1. La2ScInO6 (#14), (010) facet, 5.9 Å slab: r2SCAN+rVV10 ionization potential 5.59 eV
2. SnGe (Pmma), (001) surface, 6.3 Å film, hydrogen-capped: r2SCAN ionization potential 5.10 eV
3. Mg2SnSiN4 (#82), (100) facet, 9.4 Å slab: r2SCAN+D3(BJ) ionization potential 5.31 eV
4. Sn2SSe (#31), (100) facet, 8.2 Å slab: PBEsol ionization potential 5.12 eV
5. MgZnSSe (#156), (11-20) facet, 10.1 Å slab: SCAN ionization potential 6.36 eV
6. MgZnO2 (#156), (11-20) facet, 4.9 Å slab: PBEsol ionization potential 5.74 eV
7. Pb2O3 (#14), (010) facet, 5.8 Å slab: HSE06@PBE ionization potential 6.53 eV
8. skippenite (Bi2Se2Te) (#166), 2D sheet, 1L: HSE06@PBE ionization potential 6.22 eV
9. Al2S3 (#167), (0001) facet, 8.2 Å slab: PBEsol ionization potential 7.02 eV
10. β-Si3N4, (0001) facet, 4.4 Å slab: PBE0@PBE ionization potential 7.14 eV
11. Ga8Se5S3, sheet: HSE06@PBE (remark: doubtful) ionization potential 6.45 eV
12. Sn2Ge3 (C2/m), (100) surface, 12.5 Å film, hydrogen-capped: vdW-DF-C09 ionization potential 4.50 eV
13. zinc-blende GaSb (#216), (110) facet, 17.6 Å slab: PBE ionization potential 4.46 eV [experimental value: ionisation energy = 4.91 eV ((110) face)]
14. Y2O2Se (#164), (11-20) facet, 7.7 Å slab: PBE ionization potential 4.40 eV
15. A7 Sb, (11-20) facet, 6.5 Å slab: PBE ionization potential 4.58 eV
16. InN (F-43m), (110) surface, 5.3 Å film: PBEsol ionization potential 5.22 eV